Hf2V2CN3 in Pmm2 by PBEsol -> cell volume per atom 10.2 Å^3/atom
AlBN2 in P-4m2, at 5 GPa by SevenNet-0+D3(BJ) (machine-learned potential) -> cell volume per atom 7.9 Å^3/atom
Mg3Mo2WRh6 in Cmmm by PBEsol -> cell volume per atom 14.6 Å^3/atom
Sc4Au3Tl in R-3m, at 3 GPa by r²SCAN+D3(BJ)-ATM -> cell volume per atom 19.5 Å^3/atom
Ta4NbW in C2/m, biaxial ε∥ = -1.6%, (010) plane by HSE06 -> cell volume per atom 17.4 Å^3/atom
HfMoS2Te2 in P-6m2 by rVV10 -> cell volume per atom 24.3 Å^3/atom
Mg3Nd in Fm-3m by HSE06 -> cell volume per atom 27.2 Å^3/atom; vs observed: volume = 25.23 Å³/atom (diffraction)
bismuth oxysulfide in P-3m1 by AM05 -> cell volume per atom 18.2 Å^3/atom
MgCd4Te5 in I-4m2, biaxial ε∥ = -1%, (001) plane by AM05 -> cell volume per atom 34.8 Å^3/atom
Sc2ZrN2 in Immm by LDA -> cell volume per atom 13.6 Å^3/atom
HfZrSnS6 in R3 by r²SCAN+D3(BJ) -> cell volume per atom 22.9 Å^3/atom
PtGaGe in F-43m by r2SCAN -> cell volume per atom 17.7 Å^3/atom
Ga4AlInAs2Sb4 in C2 by r2SCAN -> cell volume per atom 27.8 Å^3/atom
Hf3TiPd2 in P4mm by TM -> cell volume per atom 18.2 Å^3/atom
Tl2O2ClI in Pmm2 by r²SCAN+rVV10 -> cell volume per atom 23.4 Å^3/atom
Gd3Te2Se in P-3m1 by PBEsol (remark: not the ground state) -> cell volume per atom 27.3 Å^3/atom
gold(III) bromide in P-1 by r²SCAN+D3(BJ)-ATM -> cell volume per atom 31.2 Å^3/atom; vs observed: AuBr3 (P21/c): volume = 30.66 Å³/atom (diffraction)
Zr3Sn in Pm-3m by HISS -> cell volume per atom 22.3 Å^3/atom; vs observed: Zr3Sn (Pm-3n): volume = 22.31 Å³/atom (diffraction)
Cd6S2Te3Se in Cm by Stillinger-Weber (force field) -> cell volume per atom 29.7 Å^3/atom
CuAlSnTe4 in I-4 by r2SCAN -> cell volume per atom 31.7 Å^3/atom
Hf2MoVN2 in Pm by PBEsol -> cell volume per atom 12.9 Å^3/atom
KNa2AsS4 in I-42m by optPBE-vdW -> cell volume per atom 26.5 Å^3/atom
1T-platinum disulfide in P-3m1 by LDA (remark: doubtful: it relaxed to a cell whose proportions differ from the given one's by over 8%) -> cell volume per atom 16.7 Å^3/atom; vs observed: volume = 18.26 Å³/atom (diffraction)
bismuth niobate in C2/c by r2SCAN -> cell volume per atom 13.2 Å^3/atom; vs observed: BiNbO4 (P-1): volume = 13.55 Å³/atom (diffraction)
TaNbMo in Imma by SevenNet-0 (machine-learned potential) -> cell volume per atom 18.2 Å^3/atom
V2Pd5Rh in I4/mmm by SevenNet-l3i5 (machine-learned potential) -> cell volume per atom 14.7 Å^3/atom
ZrTaAl in Imma by r2SCAN -> cell volume per atom 19.2 Å^3/atom
zinc oxide in P3m1, biaxial ε∥ = +1.2%, (0001) plane by PBEsol -> cell volume per atom 11.9 Å^3/atom; vs observed: unstrained ZnO (P63mc): volume = 11.90 Å³/atom (298 K, diffraction)
Ti5VC3N3 in P3m1 by AM05 -> cell volume per atom 9.4 Å^3/atom
AcBr2I in Cmcm, uniaxially strained by +1% along [010] by r2SCAN -> cell volume per atom 35.1 Å^3/atom
Mg2CdZnS4 in P-42m by SevenNet-0 (machine-learned potential) -> cell volume per atom 23.1 Å^3/atom
Cd3SnSe4 in I-42m, -1% uniaxial strain along [100] by HSEsol -> cell volume per atom 30.0 Å^3/atom